Simulation summary

When ordered HgBeSe₀.₅Te₁.₅ [P3m1] is calculated with DFT-HSE06, the calculated electronic band gap is 0.46 eV.
When GeSi3C3 [R3m] is calculated with GFN1-xTB (tight binding), the calculated electronic band gap is 0.00 eV.
Experimentally, unstrained YSe (Fm-3m) has a band gap of 0 eV (a metal, no gap). We ran M06-SX on rock-salt YSe [Fm-3m] (-1.6% uniaxial strain along [001]) and found that its calculated electronic band gap is 0.00 eV.
When AgScCa₂S₄ [P2/m] (ε_[100] = +2.4%, uniaxial) is calculated with WC, the calculated electronic band gap is 0.42 eV.
When InLu₃C [Pm3̄m] (biaxially strained by +1.6% in the (110) plane, cell otherwise fixed) is calculated with DFT-PBEsol, the calculated electronic band gap is 0.00 eV.
We ran DFT-r2SCAN on ZrTa₄ [I4/m] and found that its calculated electronic band gap is 0.00 eV.
We ran DFT-r2SCAN on ordered NbSe₀.₇₅S₁.₂₅ [P3m1] and found that its calculated electronic band gap is 0.00 eV.
We ran HSE03 on Nb3Ru4In [R-3m] and found that its calculated electronic band gap is 0.00 eV.
When Hf₆CSb [R3̄] is calculated with optB88-vdW, the calculated electronic band gap is 0.00 eV.
When TiCu2Al [Pm-3m] is calculated with BEEF-vdW, the calculated electronic band gap is 0.00 eV.
When Ti₂LaKO₆ [Amm2] is calculated with r2SCANh, the calculated electronic band gap is 3.12 eV.
As measured, unstrained Li3N (P6/mmm) has a band gap of 2.2 eV (300 K). We ran GW (G0W0@PBE) on Li3N [P6/mmm] (+2.4% biaxial strain in the (0001) plane) and found that its calculated electronic band gap is 1.67 eV.
We ran DFT-r2SCAN on Ru₄VSc₃ [R3̄m] and found that its calculated electronic band gap is 0.00 eV.
When Al₂PtCo [P2₁] (ε_[100] = +1.5%, uniaxial) is calculated with DFT-PBEsol, the calculated electronic band gap is 0.00 eV.
Experimentally, CdSe0.8Te0.2 (alloy, P63mc) has a band gap of 1.56 eV (film, optical absorption). We ran DFT-HSE06 on ordered CdSe₀.₈Te₀.₂ [R3m] and found that its calculated electronic band gap is 0.90 eV.
When C₁₈H₁₀F₂N₂Te₄ [P1̄] is calculated with optB88-vdW, the calculated electronic band gap is 0.00 eV.